formula & symmetry & system & functional & remark & result & experiment \\
\hline
Al6 Co1 Cu3 & P3m1, #156 & Zn incorporated on the Al sublattice (site 6 of 6), 1 in 18 & GGA-PBEsol & - & electronic density of states near the Fermi level (within about 0.4 eV) 0.213 states/eV per atom & - \\
Al1 Fe1 O6 Sr2 & P4/mmm, #123 & Ge incorporated on the Al sublattice, 1 in 4 & HSE & - & largest single-site spin moment (m_max) 3.227 μ_B & - \\
Cd1 Mg1 Te5 Zn3 & R3m, #160 & - & HSE12s & - & computed E_g (direct) 1.975 eV & - \\
Ag1 Br2 I1(100) surface & C2/m, #12 & 3.7 Å film & DFT-LDA & - & E_vac − E_VBM 5.68 eV & - \\
ε-Ti2N(101) surface & P4_2/mnm, #136 & 7.7 Å film & GGA-PBEsol & - & E_vac − E_F 3.04 eV & - \\
Al1 Ga3 Mn16 Ti4 & P-43m, #215 & - & vdW-DF2 & doubtful: it includes the strain energy of another functional's geometry & enthalpy of formation -0.12 eV per atom & - \\
B12 U1 & Fm-3m, #225 & - & GGA-PBEsol & - & cell volume per atom 7.8 Å³/atom & volume 8.01 Å³/atom (diffraction) \\
Ag2 Ba1 In1 Mg1(100) surface & I-4m2, #119 & 6.8 Å film & GGA-PBEsol & - & E_vac − E_F 3.27 eV & - \\